With rev-vdW-DF2, we obtain for SrMg2Hg2 (space group I4/mmm) (remark: doubtful: it includes the strain energy of another functional's geometry) an E_f of -0.4 eV/atom.
With MACE-MPA-0 (machine-learned potential), we obtain for SrRhCuGe2 (space group I-4m2) a bulk modulus B of 68 GPa.
With SOGGA, we obtain for Ge4SnO5 (space group I4) an effective mass of electrons of 0.85 m0.
With r2SCAN meta-GGA, we obtain for CsKMoBr6 (space group F-43m) (in the CsKUBr6 lattice) a magnetic moment of 0.2 Bohr magnetons per atom.
With HSE06+D3(BJ), we obtain for C4F12O5Sb2 (space group C2/c) (at p = 4 GPa) an average volume per atom of 12 A^3/atom. When C4F12O5Sb2 (C2/c) at ambient pressure is measured, the volume is 14.76 Å³/atom (diffraction).
With WC, we obtain for AgAlS2 (space group P3m1) (-0.5% uniaxial strain along [11-20]) an average volume per atom of 18 A^3/atom. Measurements on unstrained AgAlS2 (P3m1) find a volume of 18.14 Å³/atom (diffraction).
With GGA-PBEsol, we obtain for Y3Sc3Ta2O14 (space group C2) an E_f of -3.4 eV/atom.
With SCAN+rVV10, we obtain for HfTiSSe2Te (space group Pm) (applied [001]–[010] shear of +6.75%) (remark: doubtful: the cells may differ in a second way, such as a distortion that only some of them made, so their differences needn't come from the stated change) an electronic density of states near the Fermi level (within about 0.2 eV) of 0.082 states/eV per atom.